Calculated properties

| Crystal | Symmetry | Case | Method | Remark | Result | experiment |
|---|---|---|---|---|---|---|
| Pb<sub>3</sub>HfMn<sub>2</sub>O<sub>9</sub> | No. 164 | - | DFT (r2SCAN) | - | net magnetization 0.00 μB/atom | - |
| Nb4Mn4Ni4Tl3Ga | P-43m | - | MACE-MPA-0 (machine-learned potential) | not the ground state | V/N 15.2 Å³ per atom | - |
| Sn<sub>4</sub>Zn<sub>3</sub>PbSe<sub>2</sub>Te<sub>6</sub> | No. 6 | - | PET-OMAD-S (machine-learned potential) | without LO-TO splitting | highest-frequency Γ mode without LO–TO splitting 219 cm^-1 | - |
| Cs<sub>3</sub>MoO<sub>3</sub>F<sub>3</sub> | No. 146 | - | PET-MAD-S 1.6+D3(BJ) (machine-learned potential) | - | single-crystal elastic constant C44 12.53 GPa; Poisson's ratio (Voigt–Reuss–Hill average) 0.377; longitudinal sound velocity v<sub>l</sub> (polycrystalline) 3.155 km/s; transverse sound velocity v<sub>t</sub> of the polycrystalline aggregate 1.400 km/s; θ<sub>D</sub>^el 169.9 K | - |
| GeSiC | No. 46 | pressurized to 1.5 GPa | r²SCAN+D3(BJ) | - | V/N 13.3 Å³ per atom | - |
| Co<sub>2</sub>PtNi<sub>3</sub> | No. 166 | - | MS-PBEl | - | electronic DOS in a window of about ±0.4 eV centered on the Fermi energy 0.886 states/eV per atom; degree of spin polarisation around E<sub>F</sub> -61.10 %; maximum local spin moment 1.996 Bohr magnetons | - |
| CaCo<sub>2</sub>Ge<sub>2</sub> | No. 139 | - | PET-OMat-S (machine-learned potential) | - | formation enthalpy -0.47 eV per atom | - |
| EuOI | P4/nmm | - | HSE06+D3(BJ) | - | maximum local spin moment 5.912 Bohr magnetons | - |
| SrPdPO6 | P312 | - | DFT (r2SCAN) | - | single-crystal elastic constant C44 46.02 GPa; Poisson's ratio (Voigt–Reuss–Hill average) 0.303; longitudinal sound velocity v<sub>l</sub> (polycrystalline) 6.431 km/s; transverse sound velocity v<sub>t</sub> of the polycrystalline aggregate 3.417 km/s; θ<sub>D</sub>^el 490.8 K | - |
| ZnO | P3m1 | -2.4% uniaxial strain along [11-20] | DFT (r2SCAN) | - | V/N 11.8 Å³ per atom | unstrained ZnO (P63mc): volume = 11.90 Å³/atom (293 K, diffraction) |
| Mo<sub>2</sub>As<sub>2</sub>P | No. 44 | ordered Imm2 structure with 10% unlike-atom pairs | HISS | doubtful: it includes the strain energy of another functional's geometry | relative energy vs. the Imm2 ordering with 30% heteroatomic pairs 13.15 meV per atom | - |
| rock-salt scandium nitride | No. 225 | biaxially strained by +0.5% in the (001) plane | DFT (PBEsol) | - | lowest zone-center optical phonon frequency (negative if imaginary) 287.1 cm^-1 | - |